{"compound": "Gd3NSe3", "space_group": "Pnma", "method": "r2SCAN meta-GGA", "remark": "the magnetic order is undecided", "maximum magnetic moment on an individual atom [μB]": 6.89, "spontaneous magnetization [T]": 0.49, "E(lowest non-FM order) − E(FM) [meV per magnetic atom]": -3}
{"compound": "9R-MnBaO3", "method": "r2SCAN+U", "average volume per atom [Å3/atom]": 13.0, "measured": "volume = 12.93 Å³/atom (diffraction)"}
{"compound": "La5KTe8", "space_group": "I-4", "method": "HSE06 hybrid DFT", "formation energy per atom [eV per atom]": -1.81}
{"compound": "La4As3Se", "space_group": "Cmmm", "method": "r2SCAN meta-GGA", "crystal density [g cm⁻³]": 6.06, "decomposition energy (negative if stable) [meV per atom]": 1, "E_coh [eV per atom]": 5.35, "N(EF) [per eV per atom]": 0.26}
{"compound": "AlNb2C MAX phase", "space_group": "P6_3/mmc", "method": "r2SCAN, from the optical spectrum", "Drude plasma frequency [eV]": 4.72}
{"compound": "L21 Zn2AuAg", "method": "Eliashberg theory (on r2SCAN's linear response, with PBEsol's spin-orbit correction)", "Sommerfeld constant from r2SCAN with any spin-orbit coupling correction included [mJ/(mol K²)]": 3.23, "anisotropic Eliashberg Tc (r2SCAN, with any spin-orbit correction) [K]": 0.5, "EPC constant λ (r2SCAN, SOC-corrected where applicable)": 0.47, "Tc from the isotropic Eliashberg equations using r2SCAN with any SOC correction applied [K]": 0.4, "London magnetic penetration depth of the defect-free crystal (r2SCAN plus any SOC correction) [nm]": 26, "coherence length ξ of the defect-free superconductor from r2SCAN, with any correction for spin-orbit interaction [nm]": 3206}
{"compound": "SrLaMnSbO6", "space_group": "Pc", "system": "(010) surface", "method": "r2SCAN meta-GGA", "VBM depth below vacuum [eV]": 5.10}
{"compound": "half-Heusler TiPtGe", "space_group": "F-43m", "method": "HSEsol", "magnetic moment per atom [μB per atom]": 0.00}
{"compound": "BaSiN2", "space_group": "Cmce", "method": "HSE06 hybrid DFT", "BTE-calculated a-axis lattice thermal conductivity κL at T = 300 K at the HSE06 level [W/m·K]": 8.75, "lattice thermal conductivity along the b axis at 300 K from the Boltzmann transport equation with HSE06 [W/m·K]": 3.14, "c-axis κl at T = 300 K obtained by solving the BTE at the HSE06 level [W/m·K]": 8.39, "phonon mean-free-path at a normalised accumulated thermal conductivity of 0.5 at 300 K (Peierls–Boltzmann equation, HSE06) [nm]": 20.5, "orientation-averaged phonon thermal conductivity at 300 K excluding phonon-isotope scattering (BTE with the HSE06 hybrid functional) [W/m·K]": 6.80, "four-phonon scattering rate normalized to the total rate for heat-carrying phonons at 300 K (BTE at the HSE06 level) [%]": 6.0}
{"compound": "Ni7Sr9O21", "space_group": "R-3c", "method": "r2SCAN+U", "G [GPa]": 61, "tensile modulus [GPa]": 157}
{"compound": "CrMgP2O7", "space_group": "C2", "method": "HSE06 hybrid DFT", "remark": "without LO-TO splitting", "highest Γ-point phonon frequency [cm-1]": 1184}
{"compound": "V3ScO9", "space_group": "P2_1/m", "system": "temperature: 300", "method": "HSE06 hybrid DFT", "c-axis κl at T = 300 K obtained by solving the BTE at the HSE06 level [W/m·K]": 3.87}
{"compound": "wurtzite-kesterite ZnAg2SiS4", "method": "Boltzmann equation in r2SCAN+rVV10", "ratio of coherence conductivity κc to total lattice thermal conductivity κL at 300 K (BTE with the r2SCAN functional) [%]": 23.22, "κL,max/κL,min at 300 K (r2SCAN, BTE)": 1.10, "lowest directional κL at 300 K (r2SCAN, phonon BTE) [W/m·K]": 0.55, "mean phonon Γ/ω at 300 K (r2SCAN BTE) [%]": 4.06, "isotropically averaged lattice contribution to the thermal conductivity at 300 K (vdW-corrected r2SCAN) [W/m·K]": 0.571}
{"compound": "FeSi4P4", "space_group": "P1", "method": "AMSET without the carriers' screening of phonons (r2SCAN's bands fitted to HSE06's, with spin-orbit coupling)", "polar optical phonon (POP) fraction of intrinsic hole scattering at 900 K [%]": 90, "best-to-worst-axis S²σ ratio at 900 K from AMSET, at the hole concentration that maximises the best-axis S²σ": 2.4, "p-type PF_max (AMSET, best axis, 900 K) [μW/(cm K²)]": 44.9, "σ (p = 10¹⁹ cm⁻³, 900 K, AMSET) [S/cm]": 26, "hole mobility at p = 10¹⁹ cm⁻³ and 900 K (AMSET) [cm²/(V s)]": 16}
{"compound": "Ga2Co3Ta (11-20) surface", "space_group": "P-3m1", "method": "GGA-PBEsol", "workfunction [eV]": 4.78}
{"compound": "Ru2CaSi2 (001) surface", "space_group": "I4/mmm", "method": "r2SCAN meta-GGA", "surface energy σ [J m-2]": 1.30}
{"compound": "Ca2Sr2As2O", "space_group": "I4/mmm", "method": "r2SCAN meta-GGA", "magnetic moment per atom [μB per atom]": 0.00}
{"compound": "BaSrNiWO6", "space_group": "F-43m", "system": "temperature: 300", "method": "HSE06 hybrid DFT", "four-phonon scattering rate normalized to the total rate for heat-carrying phonons at 300 K (BTE at the HSE06 level) [%]": 36.6, "phonon mean-free-path at a normalised accumulated thermal conductivity of 0.5 at 300 K (Peierls–Boltzmann equation, HSE06) [nm]": 2.4}
{"compound": "ErMnAl", "space_group": "Imma", "method": "GGA-PBEsol", "maximum spin polarization of the phonon-limited current over all directions [%]": 22, "absolute value of the average spin polarisation of the phonon-limited current [%]": 0.00, "phonon-limited resistivity along the most conductive direction at 300 K [μΩ·cm]": 49.96}
{"compound": "Ti3Ca2O8", "space_group": "C2/m", "method": "r2SCAN+rVV10", "calculated band gap Eg [eV]": 3.24}
{"compound": "Sc2BaF8 (100) surface", "space_group": "C2/m", "method": "r2SCAN meta-GGA", "surface energy σ [J m-2]": 0.40}
{"compound": "V3LiO8", "space_group": "P2_1/m", "method": "r2SCAN+rVV10", "bulk modulus K [GPa]": 74}
{"compound": "Ti6Na2O13", "space_group": "C2/m", "method": "r2SCAN meta-GGA", "magnetic moment per atom [μB per atom]": 0.00}
{"compound": "Al8CoTi2", "space_group": "P4/mmm", "method": "r2SCAN meta-GGA", "magnetic moment per atom [μB per atom]": 0.00}